DFT results

r2SCAN gives FeNb2O6 in Pbcn a ρ of 5.47 g/cm^3, an energy relative to competing phases of -19 meV atom⁻¹ and a cohesive energy per atom of 6.43 eV atom⁻¹. PBEsol gives PdBaSi₃ in I4mm a V/N of 19.3 Å3/atom. a model fitted to full electron-phonon transport (PBEsol, on bands fitted to HSE06's) predicts that Cd2TeS in I-42d has a maximum n-type power factor (direction-averaged, from a model fitted to full matrix elements) of 5.7 μW/(cm K²). r2SCAN predicts that Al₂La₃O₇ in I4/mmm has a reflectance difference between polarizations at 633 nm of 8 points and a color coordinate difference a* − b* of 13.7. HSE06 predicts that PdSO₃ in P2₁/m has a calculated Eg^dir of 2.70 eV. r2SCAN predicts that Y₃SiN in Cmcm has a ρ of 4.91 g/cm^3, an energy relative to competing phases of 81 meV atom⁻¹, a cohesive energy per atom of 5.48 eV atom⁻¹ and a D(EF) of 0.52 per eV per atom. r2SCAN gives an A15-type V₃Ge(100) slab a surface formation energy of 2.28 J/m^2. r2SCAN predicts that Nb2Ru6B in Fm-3m has a net magnetic moment μ of 0.00 μB/atom. strained cells' levels (r2SCAN, without spin-orbit coupling) gives Sb₂Te₃ in Pnma (temperature: 600, bands: hse06, carriers: electrons, doping: 19) an electron deformation potential of 2.1 eV. r2SCAN gives Zn₂MgTe₃ in Imm2 a formation energy from the elements of -0.72 eV atom⁻¹. r2SCANh predicts that Ge₂Sb₂Se₅ in P3̄m1 has a net magnetic moment μ of 0.00 μB/atom. r2SCAN predicts that FeTi₅Sb₂ in I4/mcm has a formation energy from the elements of -0.44 eV atom⁻¹. HSE06 predicts that stannite ZnCu₂SiTe₄ has a calculated E_gap of 1.04 eV. In the lab, it shows a band gap of 1.47 eV (tetragonal). an optimally tuned hybrid (PBE-based, with a spin-orbit correction) gives Ti₂Zn₃O₇ in Cmc2₁ a calculated lowest direct band gap minus fundamental band gap from the optimally tuned hybrid of 0.05 eV. r2SCAN gives a Co₂UGe₂(105) slab in I4/mmm a surface formation energy of 1.49 J/m^2. r2SCAN+rVV10 gives a PbIn₂Te(111) slab in I4̄2d a surface formation energy of 0.43 J/m^2. vdW-DF-cx gives Ge2AsS2 in C2/m a calculated E_gap of 0.00 eV. r2SCAN+rVV10 predicts that HfC₂N₄ in Pbcn has a calculated Eg^dir of 3.34 eV. r2SCAN+rVV10 predicts that the (110) surface of AgCd2AlTe4 in I-4 (remark: may be polar) has a surface formation energy of 0.46 J/m^2. PBEsol gives a Mo₇Zr(100) slab in P4/mmm a surface formation energy of 2.86 J/m^2. r2SCAN+D4 predicts that TiTeSe in C2/m has a shear elastic modulus of 20 GPa and a Young's modulus of elasticity of 48 GPa. r2SCAN predicts that TiMoN2 in Pmmn has a bulk elastic modulus of 331 GPa. r2SCAN gives Re₂Fe₂Ca₃O₁₂ in P1 (remark: without scattering by electrons or spins) a BTE-calculated LTC along the a axis at 300 K using r2SCAN of 3.18 W m⁻¹ K⁻¹, a lattice contribution to the thermal conductivity along b at 300 K (Boltzmann transport, r2SCAN meta-GGA) of 2.99 W m⁻¹ K⁻¹, a lattice thermal conductivity along the c axis at 300 K (BTE, r2SCAN) of 3.31 W m⁻¹ K⁻¹, a direction-averaged phonon thermal conductivity of the isotopically pure crystal at 300 K from the Boltzmann transport equation with r2SCAN of 3.17 W m⁻¹ K⁻¹ and a r2SCAN-BTE phonon thermal conductivity at 300 K, maximised over all directions of 3.34 W m⁻¹ K⁻¹. r2SCAN gives the (10-11) surface of Hf6ON2 in P-31m a surface formation energy of 2.30 J/m^2. r2SCAN predicts that Rb2BaO2 in P21/c has a formation energy from the elements of -1.72 eV atom⁻¹. r2SCAN predicts that MnVP in Pnma has a formation energy from the elements of -0.75 eV atom⁻¹. r2SCAN+rVV10 gives ordered Hf₀.₈Zr₀.₂C in I4/m a formation energy from the elements of -1.11 eV atom⁻¹. r2SCAN gives Gd3GaO6 in R-3 a max. atomic moment of 6.84 μB, a spontaneous magnetization of 0.00 T and an energy of the lowest non-ferromagnetic order relative to the ferromagnetic state of -4 meV per magnetic atom. r2SCAN+D4 predicts that IO₃ in P1̄ has a κ_lat along the highest-conductivity axis (T = 300 K, r2SCAN+rVV10) of 4.9 W m⁻¹ K⁻¹. r2SCAN gives Sc₂MnS₄ in Fd3̄m a max. atomic moment of 4.22 μB, a spontaneous magnetization of 0.00 T and an energy of the lowest non-ferromagnetic order relative to the ferromagnetic state of -7 meV per magnetic atom. As measured, it has an ordered moment of 5.27 μB (cubic spinel, single crystal, for Mn, 1.38 K, single-crystal neutron diffraction refinement). r2SCAN+rVV10 gives Ag₂KPS₄ in I4̄2m a net magnetic moment μ of 0.00 μB/atom. r2SCAN gives SrB₄O₇ in Pmn2₁ a V/N of 8.4 Å3/atom. Measurements on it find a volume of 8.37 Å³/atom (diffraction).